Simulation summary

trisodium arsenide [Fm-3m] by r2SCAN+rVV10 => mass density 2.73 g/cc, energy relative to competing phases 36 meV/atom, E_coh per atom 2.12 eV/atom [experimental value: Na3As (Na3As type, P63/mmc): density = 2.37 g/cm³ (X-ray density)]
NaAgS [P4/nmm] by an optimally tuned hybrid with spin-orbit coupling => computed band gap Eg 1.66 eV
LiIrGa2 [P4/mmm] by DFT (r2SCAN) => ΔHf -0.39 eV/atom
caesium dimolybdate [P21/c] by r2SCAN+rVV10 => mass density 5.15 g/cc, energy relative to competing phases 11 meV/atom, E_coh per atom 5.32 eV/atom
AlHS2 [Pmn21] by DFT (LDA) => TDDFT absorption depth at 30.4 nm 335.8 nm, TDDFT absorption depth at 58.4 nm 21.1 nm, TD-DFT reflectivity R at λ = 30.4 nm 0.23 %, TD-DFT reflectivity R at λ = 58.4 nm 9.5 %, attenuation length at λ = 30.4 nm normalized to its value at λ = 58.4 nm 15.9
zinc telluride by DFT (r2SCAN) => V/N 28.6 A^3/atom [experimental value: volume = 28.22 Å³/atom (diffraction)]
NaNbO3 [R-3c] by r2SCAN+rVV10 => ΔHf -2.77 eV/atom [experimental value: NaNbO3 (Pbcm): formation enthalpy = -1315.9 kJ/mol, or -2.7277 eV/atom (298 K)]
TiTcRuSb [P4/nmm] by PBEsol, quasi-harmonic to first order => average linear thermal expansion coefficient at 300 K (PBEsol) 7.4 ppm/K, average αL (PBEsol, 300–1000 K) 7.9 ppm/K, GGA-PBEsol mean Grüneisen coefficient at 300 K 2.02, isochoric thermal pressure coefficient at 300 K calculated with the PBEsol functional 5.12 MPa/K
SrNi3Ge2 [P63/mmc] by DFT (LDA) => mass density 7.20 g/cc, D(EF) 0.45 per eV per atom
LiScTe2 [R-3m], temperature: 600, bands: hse06, carriers: electrons, doping: 19 by derived from strained cells' stresses (r2SCAN+rVV10) => longitudinal speed of sound 3.9 km s⁻¹
fluorite-type rhodium dihydride by PBEsol with the coupling to phonons => Sommerfeld coefficient 2.42 mJ/(mol K²)
Tl2PbO2 [R-3m] by hybrid DFT (HSE06) => computed band gap Eg 0.62 eV
SnGeCl4 [Amm2] by hybrid DFT (HSE06) => computed band gap Eg 1.69 eV
CsSnI2Cl [Pnma] by r2SCAN+rVV10 => V/N 41.2 A^3/atom
RbIrAs [P4/nmm] by DFT (r2SCAN) => logarithmically averaged phonon energy ħω_log 11.9 meV, r2SCAN-calculated λ × mean-squared phonon energy 75 meV²
Li2YCu2As2 [R-3m] by DFT (PBEsol) => ΔHf -0.72 eV/atom